Calculated properties

Within PET-OMat-S (machine-learned potential), VTi2ScO6 [#146] (ordering with R3 symmetry, 88% of pairs unlike) is found to have a ΘD (elastic) of 603.5 K. Within hybrid DFT (HSE06), AlGa3BSb5 [#160] is found to have a computed bandgap energy of 0.0 eV. GaAl4Sb5 [#82] was studied in PBEsol+D3 (remark: doubtful), where its CBM effective mass equals 0.29 m_e. Within DFT (LDA), Ni3Pd2PtFe4 [#99] (remark: doubtful: it includes the strain energy of another functional's geometry) is found to have an enthalpy of formation of 0.0 eV/atom. As measured, IrGe (Pnma) has a volume of 15.37 Å³/atom (diffraction). Within vdW-DF2, IrGe [#216] is found to have a volume of 23 A^3/atom. Measurements on Mo2N (I41/amd) find a formation enthalpy of -81.89 kJ/mol (powder, 298 K, combustion calorimetry). tetragonal dimolybdenum nitride was studied in RPA@r²SCAN, where its enthalpy of formation equals -0.3 eV/atom. Within DFT-PBEsol, CaCsSbCl6 [#149] (remark: doubtful) is found to have a harmonic average of the effective mass of holes over crystal directions of 6.958 m_e. SiSn [#115] was studied in GFN1-xTB (tight binding), where its elastic tensor component C44 equals 24.45 GPa, its VRH Poisson's ratio equals 0.354, its HV (empirical estimate) equals 3.384 GPa, its longitudinal sound velocity vl (polycrystalline) equals 4.689 km/s, its speed of sound (shear waves, polycrystal) equals 2.229 km/s and its ΘD (elastic) equals 248.8 K.